DFT results

compound; symmetry; system; lab value; theory; remark; result
RbCaVI4Cl2; C2, monoclinic; -; -; PBEsol; -; volume 38 Å³ per atom
Ca2AgAl7; P-4m2, tetragonal; Ag-site Cu (Cu_{Ag}), site fraction 1/4; -; HSE06; -; density of electronic states g(E) within roughly 0.4 eV on either side of the Fermi level 0.204 states/eV per atom
Ti2MoAu(1 1 0) surface; Fm-3m, cubic; 8.9 Å thick film; -; HISS; doubtful: it includes the strain energy of another functional's geometry; surface energy γ 2.2 J/m2
BaCrS3; P63/mmc; (10-10) surface, 11.4 Å film; -; HSE06; -; "density of electronic states g(E) within roughly 0.2 eV on either side of the Fermi level 0.104 states/eV per atom; spin polarisation of the electronic states near the Fermi level 70.85 %; maximum atom-resolved spin moment 2.415 μ_B"
hexagonal MnFeP; -; neutral P on the Fe site (P_{Fe}), supercell size: 27 atoms, reference: pure elements; -; r²SCAN; -; formation energy E_f 3.8 eV
Ga5N3S3; Pmm2, orthorhombic; -; -; HSE06; -; calculated band gap E_g 0.5 eV
TaWN; P31m, trigonal; -; -; HSE06; doubtful: it includes the strain energy of another functional's geometry; formation enthalpy -0.5 eV per atom
Hf3Zr2N4; C2/m, monoclinic; -; -; TM; -; density of electronic states g(E) within roughly 0.2 eV on either side of the Fermi level 0.372 states/eV per atom
WMoS4; P-6m2; neutral S-on-W antisite, 24-atom cell; undoped WMoS4 (alloy, P63/mmc): band gap 1.4 eV (photoluminescence at ambient conditions); HSE06+D3(BJ); doubtful; calculated largest eigenvalue gap in the neighborhood of the Fermi level 0.351 eV
In3Ga3S2Te4; Cm, monoclinic; nanosheet, 1 ML; -; HSE06+D3; -; "avg. NN distance r_NN 2.582 angstrom; thickness t measured between outermost atomic centres 5.989 angstrom; a 4.005 angstrom; b lattice parameter 23.58 angstrom"
Nb5Ga3(1 0 1) surface; I4/mcm, tetragonal; 11.3 Å thick film; -; r²SCAN; -; "avg. NN distance r_NN 2.662 angstrom; geometric slab thickness excluding atomic radii 9.873 angstrom; minimum nearest-neighbour distance 2.518 angstrom"
Sc2Hf3N4; P-3m1; -; -; r2SCAN+SOC; -; density of electronic states g(E) within roughly 0.4 eV on either side of the Fermi level 0.292 states/eV per atom
Sc4FeGa; C2/c, monoclinic; -; -; r²SCAN; -; minimum nearest-neighbour distance 2.473 angstrom
Ir2Ni; Immm; (001) surface, 11.7 Å film; -; EV93; -; WF 4.0 eV
Cs2ThBr5I; I4mm, tetragonal; neutral I on the Br site (I_{Br}) (5-fold site), 36-atom host supercell; -; HSE06; -; "average outward displacement of the defect's nearest neighbors 0.086 angstrom; maximum host-atom displacement 0.086 angstrom"
ZrSe2; P63mc; sheet, 2 layers; ZrSe2 (P-3m1): ionisation energy 6.12 eV (single crystal, (001) face, photoemission); rev-vdW-DF2; doubtful; VBM depth below vacuum 5.8 eV
Y2CS; P63/mmc; -; -; r2SCAN+rVV10; -; directional harmonic mean hole mass ⟨1/m_h*⟩⁻¹ 0.388 m₀
Ta2IrAl3; P6_3/mmc, hexagonal; neutral Ir on the Al site (Ir_{Al}), 36-atom host supercell; -; PBEsol; -; density of electronic states g(E) within roughly 0.4 eV on either side of the Fermi level 0.558 states/eV per atom
Ga5N2P3; Cm, monoclinic; neutral vacant Ga site (Vac_{Ga}) (site 4 of 5), 30-atom host supercell; -; HSE06; doubtful: the moment doesn't fit the electron count, so bands are partly filled on this k-mesh; "calculated largest eigenvalue gap in the neighborhood of the Fermi level 0.410 eV; calculated highest occupied to lowest unoccupied eigenvalue gap 0.000 eV; net spin magnetization integrated over the cell 2 μ_B; maximum atom-resolved spin moment 0.586 μ_B"
InGa2BAs4; R3m; -; -; SevenNet-l3i5 (machine-learned potential); -; volume 23 Å³ per atom
CoNiGeSi(1 1 0) surface; Pmm2, orthorhombic; 6.7 Å thick film; -; PBEsol; -; calculated band gap E_g 0.0 eV
La4PdPt3Si4; C2; -; -; MACE-MPA-0 (machine-learned potential); -; B_0 84 GPa
CdZn7O8; P3m1, trigonal; neutral vacant Zn site (Vac_{Zn}) (site 6 of 7), supercell size: 64 atoms, reference: pure elements; -; LDA; doubtful: it includes the strain energy of another functional's geometry; formation energy E_f 5.8 eV
MoWRu5Cu; Amm2, orthorhombic; -; -; r2SCAN+SOC; -; density of electronic states g(E) within roughly 0.4 eV on either side of the Fermi level 0.743 states/eV per atom
RbMgCrBr6(11-20) surface; P312, trigonal; 6.6 Å thick film; -; r2SCAN+rVV10; doubtful: it includes the strain energy of another functional's geometry; surface energy γ 0.3 J/m2
Ba3Mg4La; P4/mmm; (110) surface, 11.7 Å film; -; r²SCAN; -; WF 2.5 eV
HfZr4Zn3; P4/mmm; Ti substituting for Zr (next to 4 Hf, 4 Zn and 4 Zr), 1 in 16; -; r2SCAN+SOC; doubtful: it includes the strain energy of another functional's geometry; substitutional energy 0.2 eV
Fe6Pt3PdNi2; P4/mmm, tetragonal; Fe-site Cr (Cr_{Fe}) (site 1 of 3), Cr doping level: 4.17%; -; PBEsol; doubtful; "a 2.636 angstrom; c lattice constant 21.73 angstrom; mean distance between the dopant and its 12 nearest neighbours 2.587 angstrom; change in cell volume per atom 0.079 %"
chalcopyrite CdGeP2; I-42d, tetragonal; Ge-site Ta (Ta_{Ge}), site fraction 1/8; -; BEEF-vdW; doubtful: it includes the strain energy of another functional's geometry; substitutional energy 0.4 eV
Nb2GaC MAX phase; -; Ga-site Cd (Cd_{Ga}), site fraction 1/8; -; PET-OMAD-S (machine-learned potential); -; substitutional energy 1.1 eV
Ge2SeTe(0 1 0) surface; Cm, monoclinic; 4.0 Å thick film; -; HSE06; -; EA 3.9 eV
Ba3SrMg8; R3m, rhombohedral; neutral interstitial Mg (Mg_{i}), 48-atom host supercell; -; WC; -; density of electronic states g(E) within roughly 0.4 eV on either side of the Fermi level 0.822 states/eV per atom